Computed values

## Nb2W6Mo3 (space group C2/m)
PET-OMAD-S (machine-learned potential) results
lowest zone-center optical phonon frequency (negative if imaginary): 57.11 cm⁻¹

## Pb2CdSe2Te (space group P-3m1)
r²SCAN results
calculated largest gap near EF: 0.736 eV
calculated gap between the highest occupied and lowest unoccupied levels: 0.736 eV

## aluminum(III) oxide(010) slab (space group C2/c), thickness t = 8.6 Å
LDA results
surface energy: 1.88 J/m2
measured: Al2O3 (phase not stated): mean surface energy = 0.905 J/m² (face)

## ZnHg2S3 (space group P1)
LDA results
electron effective mass m*: 0.31 mₑ

## KAuSe(010) slab (space group Cmcm), thickness t = 12.2 Å
WC results
calculated energy band gap: 2.04 eV

## Pb3Sn2SeTe4(100) slab (space group I4/mmm), thickness t = 8.9 Å
r²SCAN results
EA: 3.89 eV

## SrHSBr(11-20) slab (space group P6_3mc), thickness t = 4.7 Å
HSE12s results
EA: 2.36 eV

## SrPd2InSn, thin (100)-oriented layer, slab thickness of about 9 Å, indexed in the ordered cell, Sn atoms nearest the surface replaced with Ge
HSEsol results
density of states N(E) averaged over approximately EF ± 0.2 eV: 0.487 states/eV per atom

## Li2TlCl3(010) slab (space group Immm), thickness t = 12.8 Å
r²SCAN+SOC results
EA: 3.11 eV

## Sr-åkermanite (Sr2MgSi2O7) (space group P-421m)
SevenNet-0 (machine-learned potential) results
atomic volume: 14.3 Å³ per atom
measured: volume = 13.81 Å³/atom (293 K, diffraction)

## HfTa4Nb5(101) slab (space group P4/mmm), thickness t = 9.7 Å
PBEsol results
work function: 3.81 eV

## NaTlO2 (space group I4_1/amd)
HSE06 results
calculated energy band gap: 1.86 eV